DFT results

Within DFT-PBEsol, ordered Si₀.₅Ge₀.₅ (#194) (+2.4% [112̄0] uniaxial strain) is found to have a lowest optical phonon at the zone centre (negative if imaginary) of 57.84 cm⁻¹.
Within DFT-PBE, Mg₄CoCu (#180) is found to have a net magnetic moment of 0.11 μB per atom.
Within DFT (r2SCAN), MoP (#187) (biaxially strained by -1.5% in the (0001) plane) is found to have a volume of 14.1 Å³ per atom. As measured, unstrained MoP (P-6m2) has a volume of 14.35 Å³/atom (diffraction).
Li2SiO3 (Cmc21) (-2.4% biaxial strain in the (100) plane, other dimensions held) was studied in rigid-ion Morse (force field), where its energy relative to the unstrained cell equals 7.948 meV/atom and its mean in-plane stress, positive in tension equals -5.699 GPa.
ordered Hf₀.₂₅Ti₀.₇₅Si (#6) was studied in DFT-PBE, where its density of states within about 0.2 eV of the Fermi level equals 0.287 states/eV per atom.
Within SevenNet-l3i5 (machine-learned potential), Ba2HfReO6 (P4/mmm) is found to have a bulk modulus of 172 GPa.
Within rVV10, GeBi₄Te₇ (#164) (-2.25% axial strain along [11̄00] at fixed cross-section) is found to have a mean distance to the nearest neighbour of 3.090 Å, a shortest distance from Te to its first shell of neighbours of 3.031 Å and a longest distance from Te to its first shell of neighbours of 3.314 Å.
Within DFT-PBEsol, AsAlN₂ (#156) is found to have a lowest optical phonon at the zone centre (negative if imaginary) of 99.77 cm⁻¹.